DFT results

InSnTe in R-3m
functional: r²SCAN+rVV10
volume: 35.6 Å³ per atom

SrHg2Tl in Fm-3m
functional: r2SCAN
volume: 27.8 Å³ per atom

Rb3As7 in P-1
functional: r²SCAN+rVV10
volume: 34.4 Å³ per atom
measured: Rb3As7 (P21/c): volume 33.38 Å³/atom (diffraction)

hexagonal CLi5N3 in P-6m2, hexagonal
functional: r2SCAN
volume: 9.7 Å³ per atom

orthorhombic AgC6Cs2Ga in Amm2, orthorhombic
functional: r2SCAN
volume: 22.8 Å³ per atom

hexagonal BaPbZn in P63/mmc, hexagonal
functional: PBE
volume: 33.9 Å³ per atom
measured: volume 32.34 Å³/atom (diffraction)

FeH2B2O5 in Cm
functional: r²SCAN+U
volume: 8.2 Å³ per atom

monoclinic CuLuSe2 in P21/c, monoclinic
functional: r²SCAN+D4
volume: 20.1 Å³ per atom